Simulation summary

crystal	space group	case	observed	method	result
Mg2Hf2Pt4SbAs3	C2	-0.8% biaxial strain in the (001) plane	-	r²SCAN	lattice constant a 8.621 Å; lattice constant b 12.29 Å; lattice constant c 6.126 Å; density 10.90 g/cm³; mean distance to the nearest neighbour 2.643 Å; shortest distance from Mg to its first shell of neighbours 2.644 Å
ordered AgAl₀.₇₅Ga₀.₂₅Te₂	Cm, No. 8	-	-	r²SCAN	lattice constant a 12.58 Å; lattice constant b 8.861 Å; lattice constant c 8.904 Å; density 5.364 g/cm³; mean distance to the nearest neighbour 2.617 Å; β of the conventional cell 90.13 °
Sc5IrIn4	P4/mmm	-	-	r²SCAN	lattice constant a 3.212 Å; lattice constant c 20.60 Å; density 6.846 g/cm³; mean distance to the nearest neighbour 3.020 Å; shortest distance from In to its first shell of neighbours 3.112 Å; longest distance from In to its first shell of neighbours 3.212 Å
Y₃Ir₂AgIn₃	P6̄2m, No. 189	-	-	r²SCAN	lattice constant a 7.661 Å; lattice constant c 3.853 Å; density 9.358 g/cm³; mean distance to the nearest neighbour 2.883 Å; shortest distance from Y to its first shell of neighbours 3.008 Å; longest distance from Y to its first shell of neighbours 3.379 Å
Pd₈Al	I4/mmm, No. 139	pressurized to 6 GPa	-	r²SCAN	lattice constant a 8.195 Å; lattice constant c 3.838 Å; density 11.32 g/cm³; mean distance to the nearest neighbour 2.692 Å; shortest distance from Pd to its first shell of neighbours 2.679 Å; longest distance from Pd to its first shell of neighbours 2.789 Å
Mn5Ga	Cmmm	-	-	GGA-PBEsol	lattice constant a 3.817 Å; lattice constant b 9.155 Å; lattice constant c 3.816 Å; density 8.579 g/cm³; mean distance to the nearest neighbour 2.384 Å
YTiAu₆	P1, No. 1	-	-	r²SCAN	lattice constant a 4.818 Å; lattice constant b 4.954 Å; lattice constant c 6.147 Å; density 14.92 g/cm³; mean distance to the nearest neighbour 2.836 Å
Y2AsSb	P3m1	at 1.5 GPa	-	r²SCAN	lattice constant a 4.188 Å; lattice constant c 14.27 Å; density 5.739 g/cm³; mean distance to the nearest neighbour 2.977 Å; shortest distance from As to its first shell of neighbours 2.902 Å; longest distance from As to its first shell of neighbours 2.989 Å
TaNbRuCo₃	R3m, No. 160	-	-	r²SCAN	lattice constant a 4.757 Å; lattice constant c 12.47 Å; density 11.25 g/cm³; mean distance to the nearest neighbour 2.539 Å
MnTeS2	R-3m	-1% biaxial strain in the (0001) plane	-	GGA-PBEsol	lattice constant a 3.317 Å; lattice constant c 23.64 Å; density 5.455 g/cm³; mean distance to the nearest neighbour 2.388 Å; shortest distance from S to its first shell of neighbours 2.288 Å; longest distance from S to its first shell of neighbours 2.288 Å
TmCuGe	P6₃mc, No. 186	[112̄0] axis strained uniaxially by +2.4%	-	GGA-PBEsol	lattice constant a 4.206 Å; lattice constant c 7.094 Å; density 9.209 g/cm³; mean distance to the nearest neighbour 2.595 Å; shortest distance from Cu to its first shell of neighbours 2.438 Å; longest distance from Cu to its first shell of neighbours 2.469 Å
Cs₂LiRhF₆	P3̄m1, No. 164	-	-	GGA-PBEsol	lattice constant a 6.170 Å; lattice constant c 5.141 Å; density 4.798 g/cm³; mean distance to the nearest neighbour 2.209 Å; shortest distance from Rh to its first shell of neighbours 1.981 Å; longest distance from Rh to its first shell of neighbours 1.981 Å
ordered In₀.₂₅Al₀.₇₅Sb₀.₆₂₅As₀.₃₇₅	P3m1, No. 156	-	-	r²SCAN	lattice constant a 4.297 Å; lattice constant c 28.36 Å; density 4.487 g/cm³; mean distance to the nearest neighbour 2.598 Å; shortest distance from As to its first shell of neighbours 2.462 Å; longest distance from As to its first shell of neighbours 2.662 Å
PtS₂Cl₆	P1̄, No. 2	pressurized to 4 GPa	PtS2Cl6 (P-1): a = 4.339, b = 6.821, c = 8.174 Å (on the paper's own axes)	r²SCAN+D3(BJ)	lattice constant a 4.765 Å; lattice constant b 5.600 Å; lattice constant c 7.631 Å; density 4.089 g/cm³; mean distance to the nearest neighbour 2.103 Å; shortest distance from Pt to its first shell of neighbours 2.249 Å
W2TiMoTe8	P3m1	-	-	r²SCAN+rVV10	lattice constant a 3.591 Å; lattice constant c 28.28 Å; density 8.054 g/cm³; mean distance to the nearest neighbour 2.739 Å; shortest distance from Mo to its first shell of neighbours 2.732 Å; longest distance from Mo to its first shell of neighbours 2.733 Å
Cu₂SiSe₃	Cc, No. 9	biaxially strained by +1.5% in the (010) plane	Cu2SiSe3 (Cc): a = 6.669, b = 11.797, c = 6.633 Å (single crystal, single-crystal X-ray diffraction, on the paper's own axes); unstrained Cu2SiSe3 (β, monoclinic, Cc): density = 5.15 g/cm³	r²SCAN	lattice constant a 6.777 Å; lattice constant b 11.61 Å; lattice constant c 6.778 Å; density 5.148 g/cm³; mean distance to the nearest neighbour 2.330 Å; shortest distance from Si to its first shell of neighbours 2.267 Å